Calculated properties

When Ga15In16IrSb32 in Imm2 is calculated with r2SCAN+rVV10, the volume is 31.4 Å³ per atom.
When Al(SO4)(OH) in C2/c is calculated with r2SCAN meta-GGA, the K0 is 90 GPa.
We ran r2SCAN meta-GGA on C2Cr4GaOs in Pmmn (NSP calculation) and found that its formation energy from the elements is 0.08 eV per atom.
We ran G0W0 with spin-orbit coupling on AlGa7Sb8 in F-43m and found that its theoretical band gap is 0.71 eV.
We ran r2SCAN meta-GGA on the (111) face of MgO6Sr2Te in C2/m and found that its γ_surf is 1.36 J/m2.
We ran r2SCAN+rVV10 on tetragonal sodium thioantimonate in P-42_1c and found that its theoretical min. direct gap is 2.38 eV.
We ran r2SCAN meta-GGA on PbHgO2 in R-3m and found that its energy separation between the CBM and the opposite-spin conduction band edge is 0.00 eV, its energy separation to the next conduction band at the CBM is 2.10 eV, its minimum splitting between the top two valence bands near the VBM is 1.56 eV, its minimum eigenvalue of the hole effective-mass tensor is 1.04 m_0, its effective hole mass mh* along the direction of largest mass is 1.46 m_0 and its energy separation between the VBM and the opposite-spin valence band edge is 0.00 eV.
We ran HSE06 with spin-orbit coupling on AlCdSbTe in R3m and found that its HSE06 k-linear spin-splitting coefficient at the CBM is 0.15 eV Å, its Rashba character of the spin texture around the conduction band minimum in HSE06 is 100 %, its uniaxial spin fraction at the CB edge (HSE06) is 50 %, its overall single-axis fraction of the CBM spin texture (HSE06) is 50 %, its valley splitting at the valence band maximum (HSE06) is 0.000 meV and its difference between the minimum direct gap and the fundamental gap (HSE06+SOC) is 0.00 eV.
We ran r2SCAN meta-GGA on the (111) face of FeMo11Si24 in C2 and found that its γ_surf is 1.88 J/m2.
We ran r2SCAN with spin-orbit coupling on O8Pb6Si in F-43m and found that its VBM spin splitting (r2SCAN) is 9 meV, its coefficient of the k-linear term in the valence-band-edge spin splitting calculated with r2SCAN is 0.13 eV Å, its proportion of Rashba-type spin texture at the VB edge calculated with r²SCAN is 0.00 %, its r²SCAN VB-edge uniaxial spin fraction is 50 % and its overall weight of one spin axis in the VB-edge spin texture with the r2SCAN meta-GGA is 33 %.
We ran PBEsol ΔSCF, scaled to measurement on Hf2O9Sr2Y2 in P-3c1 and found that its estimated position of the lowest-energy 4f–5d absorption of trivalent cerium is 3.07 eV.
We ran r2SCAN meta-GGA on CaO2 in Pa-3 and found that its ion-clamped dielectric constant (r²SCAN) is 3.02.
We ran a calculation of Ce³⁺'s light (r2SCAN+U ΔSCF and a learned potential's force constants) on FLiN8Si4Sr4 in P4nc and found that its width of each of the two Ce³⁺ emission bands at 300 K is 321 meV.
We ran r2SCAN meta-GGA on Ca3PdGe3 in Cmcm and found that its formation energy from the elements is -0.75 eV per atom.
We ran r2SCAN meta-GGA on IPr4Te3 in I4/mmm and found that its modulus of elasticity in shear is 18 GPa and its modulus of elasticity is 50 GPa.
When a neutral sulfur vacancy (VS) in Nb3S4 in P6_3/m (S-rich regime) is calculated with r2SCAN meta-GGA, the defect formation energy is 3.55 eV.
When gunningite (ZnSO4·H2O) is calculated with r2SCAN+rVV10, the modulus of elasticity in shear is 26 GPa and the modulus of elasticity is 69 GPa.
We ran r2SCAN meta-GGA on VW3 in Fm-3m and found that its volume is 15.2 Å³ per atom.
When the (100) face of B20 manganese monosilicide in P2_13 is calculated with RPBE, the hydrogen adsorption energy calculated with the RPBE functional is -0.11 eV, the chlorine adsorption energy calculated with the RPBE functional is -1.01 eV and the difference in energy of adsorption (H minus Cl) at the GGA-RPBE level is 0.90 eV.
We ran r2SCAN+rVV10 on Gd2AsI2 in P-3m1 and found that its crystallographic density Dx is 6.61 g/cm³, its ΔE vs. competing phases is -66 meV/atom, its crystal binding energy relative to isolated atoms is 4.60 eV per atom and its DOS(EF) is 0.33 per eV per atom.
When the (110) surface of Ti2MoIn in P4/mmm (slab: large) is calculated with r2SCAN meta-GGA, the oxygen adsorption energy calculated with the r²SCAN functional is -3.106 eV.
When C4F12P2 in P-1 is calculated with derived from HSE06, and from the study of self-trapping (r2SCAN+rVV10, with the carrier's self-interaction removed), with any spin-orbit correction, the theoretical energy gap, corrected for any spin-orbit coupling, minus the depth of the self-trapped hole (STH) state measured from the VBM is 4.23 eV.
When MoO6Sr4 in R-3c is calculated with r2SCAN+rVV10, the max. atomic moment is 0.99 Bohr magnetons, the μ0M is 0.00 T and the E(lowest non-FM order) − E(FM) is -18 meV per magnetic atom.
When the (101) face of AgCd2GaS4 in I-42m is calculated with r2SCAN meta-GGA, the γ_surf is 0.49 J/m2.